Computed values

Within r²SCAN, a sheet of Sn5GeS6 is found to have a ΔHf of -0.39 eV/atom.
Within HSE, GaHg₂AgSe₄ (I4̄2m) is found to have a ΔHf of -0.44 eV/atom.
Ga₂AgLa₈ (C2/m) was studied in PET-MAD-S 1.6 (machine-learned potential), where its G_VRH equals 10.25 GPa, its polycrystalline Young's modulus (Hill) equals 28.06 GPa, its Hill-averaged Poisson ratio equals 0.368, its longitudinal sound velocity vl (polycrystalline) equals 2.702 km/s, its transverse elastic wave velocity in the polycrystal equals 1.233 km/s and its Debye temperature from elastic wave velocities equals 132.6 K.
CuGaOs₂LaC (P4mm) was studied in r²SCAN+SOC (remark: doubtful: it includes the strain energy of another functional's geometry), where its alloy formation enthalpy from the P4/mmm parent compounds LaOs₂Ga₂C and LaOs₂Cu₂C equals -74.17 meV/atom.
Experimentally, ScGdO3 (Pnma) has a volume of 12.47 Å³/atom (diffraction). Within SevenNet-l3i5+D3(BJ) (machine-learned potential), perovskite ScGdO₃ is found to have an average volume per atom of 12.5 Å³ per atom.
Within r²SCAN, Ru₃TiSc₂Si₃(010) (Amm2) (5.8 Å film) is found to have a specific surface energy of 2.33 J/m².
Sc₅Se₄ (I4/m) was studied in r²SCAN, where its density of states within about 0.4 eV of the Fermi energy equals 0.807 states/eV per atom.
When undoped Mg2SiO4 (forsterite, Pnma) is measured, the band gap is 7.8 eV. Sn_Mg in spinel Mg₂SiO₄ (1 in 16) was studied in HISS, where its theoretical width of the largest electronic gap close to EF equals 3.621 eV and its theoretical electronic gap between occupied and empty levels equals 3.446 eV.
ordered Mg₀.₅Cd₀.₂₅Hg₀.₂₅Te(112̄0) (P3m1) (9.2 Å film) was studied in SOGGA (remark: doubtful: it includes the strain energy of another functional's geometry), where its specific surface energy equals 0.26 J/m².
In the lab, Ba2La2CoTe2O12 (R-3) shows a saturation moment per atom of 0.1105 μB (powder, in a saturating field, 1.3 K, pulsed-field magnetisation). Ba2La2CoTe2O12 (R-3) was studied in PBEsol+SOC, where its net magnetization equals 0.16 μB/atom.
Within DFT-LDA, Fe_Ga (site 2 of 2) in ordered Sc₀.₃₇₅Ga₀.₂₅Al₀.₃₇₅N (P3m1) (1 in 6) is found to have a net spin magnetic moment per cell of 5 μ_B and a highest spin magnetic moment among all atomic sites of 3.919 μ_B.
NiRhFeMo(100) (I4̄m2) (5.5 Å film) was studied in GGA-PBEsol, where its mean nearest-neighbor separation equals 2.527 Å, its geometric slab thickness excluding atomic radii equals 3.624 Å and its closest atom–atom distance equals 2.504 Å.
Within r²SCAN, Al_Pt (next to 8 Ag and 4 Pt) in Ag₆Pt₅ (Cm) (1 in 15) is found to have a lattice parameter a of 14.69 Å, a b of 2.787 Å, a lattice parameter c of 8.706 Å, an average nearest-neighbor distance at the 12-coordinate dopant site of 2.828 Å and a relative change in mean atomic volume of -0.039 %.
Neutral v_Ga (7-fold site) in Ga₄CoBa (Pmma) (24-atom cell) was studied in GGA-PBEsol, where its density of states within about 0.4 eV of the Fermi energy equals 0.549 states/eV per atom.
Al₂BP₂As (I4̄m2) was studied in HSEsol, where its theoretical minimum vertical band gap equals 1.561 eV and its orientationally averaged effective hole mass (harmonic average) equals 0.296 mₑ.
Within HSE, the (101) surface of Ba5O4 (I4/m) (9.3 Å film) (remark: doubtful: it includes the strain energy of another functional's geometry) is found to have a specific surface energy of 0.23 J/m².